Calculated properties

When trigonal AuGaP2Se6 (No. 163) is calculated with rev-vdW-DF2, the E_form is -0.11 eV atom⁻¹.
We ran PBEsol on B2 TiIr and found that its volume is 14.7 A^3/atom. As measured, TiIr (P4/mmm) has a volume of 15.21 Å³/atom (diffraction).
When tetragonal Co5Al4Ge (No. 123) (no spin) is calculated with PBEsol, the volume is 11.3 A^3/atom.
We ran SevenNet-l3i5 (machine-learned potential) on orthorhombic Fe3Co3Pd2 (No. 69) and found that its bulk modulus B is 168 GPa.
We ran HSE06 on monoclinic Zn4CoIr7 (No. 5) and found that its calculated VBM–CBM gap is 0.00 eV.
When tetragonal Fe4Pt (No. 87) is calculated with MS2 (remark: doubtful: it includes the strain energy of another functional's geometry), the E_form is -0.11 eV atom⁻¹.
When monoclinic C12F8AuN5O3 (No. 5) is calculated with rVV10, the average distance from the F site to the atoms in its nearest-neighbour shell is 1.327 Å.
When WSI4 (P-1) is calculated with r2SCAN+D3(BJ) (remark: doubtful), the conduction-band effective mass is 1.91 m₀.
When rhombohedral Mg2LaTaO6 (No. 148) (+3% uniaxial strain along [11-20]) is calculated with r2SCAN+rVV10, the energy relative to the unstrained structure is 7.609 meV per atom and the σ (uniaxial, tension positive) is 6.714 GPa.
When tetragonal RhIn3 (No. 136) is calculated with PBEsol, the density of states N(E) averaged over approximately EF ± 0.4 eV is 0.311 states/eV per atom.
We ran PET-OMat-S (machine-learned potential) on rhombohedral W2CoNiSi2 (No. 166) (remark: without LO-TO splitting) and found that its highest Γ-point phonon frequency is 286 cm-1.
We ran BLYP on tetragonal Sn8Pb (No. 139) (remark: doubtful) and found that its density of states N(E) averaged over approximately EF ± 0.2 eV is 0.503 states/eV per atom.
We ran r2SCAN on orthorhombic PbPd6Bi (No. 38) and found that its volume is 17.0 A^3/atom.
We ran PBEsol+DMFT on rhombohedral AlFeO3 (No. 161) (remark: not the ground state) and found that its largest long-lived d-shell local moment in the paramagnetic state is 4.721 μ_B and its maximum equal-time d-shell moment is 4.746 μ_B.
We ran PET-OMAD-S (machine-learned potential) on trigonal ordered In0.5Ga0.25Al0.25P (No. 156) and found that its E_form is -0.31 eV atom⁻¹.
We ran optB88-vdW on an ultrathin sheet of ordered W0.5Mo0.5S1.5Te0.5 (+1.6% biaxial strain in its plane) and found that its calculated VBM–CBM gap is 1.01 eV.
We ran HISS on 1T-VSe2 (at 0.5 GPa) and found that its net magnetic moment μ is 0.44 μB/atom.
We ran PET-OMAD-S (machine-learned potential) on monoclinic ordered Cs2Zn0.5Cd0.5SbH (No. 6) (+1% uniaxial strain along [001]) and found that its volume is 36.0 A^3/atom.
When orthorhombic HgCl2 (No. 62) (+3% biaxial strain in the (100) plane) is calculated with HSE06+D3, the calculated VBM–CBM gap is 4.46 eV. When unstrained HgCl2 (Pnma) is measured, the band gap is 4.4 eV.
When triclinic Pb5GeO8 (No. 2) is calculated with HSE06+BSE, the binding energy E_bind of the lowest momentum-direct exciton is 0.419 eV and the refractive index at λ = 589 nm from the Bethe–Salpeter equation is 2.739.
When rhombohedral BaZn2Si (No. 160) is calculated with r2SCAN+rVV10, the density of states N(E) averaged over approximately EF ± 0.2 eV is 0.435 states/eV per atom and the average Fermi velocity is 4.136 10⁵ m/s.
When Mg2Cd2ZnS5 (Cm) is calculated with HSE06, the calculated lowest direct band-gap energy E_dir is 3.160 eV.
When tetragonal Sr2FeIr4Ge3 (No. 115) (+1.5% uniaxial strain along [110]) is calculated with PBEsol+DMFT, the calculated VBM–CBM gap is 0.00 eV.
When C6H21BN3P (Cc) is calculated with HSE06+D3(BJ), the calculated VBM–CBM gap is 6.17 eV.